Simulation summary

trigonal Ga5Al(BO3)6 (space group P-3) / r2SCAN / ion-clamped dielectric constant (r²SCAN): 3.39
tetragonal TlSr2Nb3O10 (space group P4/mmm) / r2SCAN / ion-clamped dielectric constant (r²SCAN): 4.65
tetragonal CuAlBPN4 (space group I-4) / r2SCAN / ion-clamped dielectric constant (r²SCAN): 5.44
orthorhombic BeSiN2 (space group Pmc21) / r2SCAN / ion-clamped dielectric constant (r²SCAN): 4.27
orthorhombic Ac2O2(CN2) (space group Cmce) / r2SCAN / ion-clamped dielectric constant (r²SCAN): 4.01
triclinic Cs11La13N2Se3S20 (space group P1) / r2SCAN / ion-clamped dielectric constant (r²SCAN): 4.75
monoclinic InPaO4 (space group P2/c) / r2SCAN / ion-clamped dielectric constant (r²SCAN): 5.15
orthorhombic Zr3N4 (space group Pnma) / r2SCAN / ion-clamped dielectric constant (r²SCAN): 11.79
beta-Ga2Se3 (space group Cc) / r2SCAN / ion-clamped dielectric constant (r²SCAN): 6.94; vs experimental value: Ga2Se3 (phase not stated): electronic permittivity 8.9
hexagonal Y3BeBS7 (space group P63) / r2SCAN / ion-clamped dielectric constant (r²SCAN): 6.14
GeS (space group Ama2) / r2SCAN / ion-clamped dielectric constant (r²SCAN): 10.33; vs experimental value: GeS (Pnma): electronic permittivity 14.8 (along c)
PtZnAl4As4 (space group I-4) / r2SCAN / ion-clamped dielectric constant (r²SCAN): 14.34